Calculated properties

Sr2GaTaO6 (Fm-3m) by DFT-PBEsol -> static dielectric constant ε_0 35.0 [experiment: Sr2GaTaO6 (phase not stated): static permittivity = 27 (ceramic, microwave frequency)]
CdSSe4 (Pmn21) by MS2 (remark: doubtful) -> electron band mass 0.48 m0
ZrAl2 (Fddd) by DFT-PBEsol -> average volume per atom 18.6 Å3/atom
ordered Mg0.5Zn0.5O (Pm), (001) plane strained biaxially by -0.75% by rigid-ion Morse (force field) -> average volume per atom 11.8 Å3/atom
Zr2CO (P4/mmm) by SevenNet-0 (machine-learned potential) -> average volume per atom 12.6 Å3/atom
CuGaO2 (P3m1) by MACE-MPA-0 (machine-learned potential) -> average volume per atom 12.7 Å3/atom [experiment: CuGaO2 (R-3m): volume = 11.32 Å³/atom (diffraction)]
MgCuPBr (Pmm2) by DFT-PBE -> average volume per atom 24.2 Å3/atom
AlNO4 (P3221) by DFT-PBEsol -> VRH shear modulus G 36.59 GPa, aggregate Young's modulus Y (VRH) 94.83 GPa, ΔE (vs. P3121 phase) -0.01 meV/atom, Hill-averaged Poisson ratio 0.296, longitudinal sound velocity v_l (polycrystalline) 6.532 km/s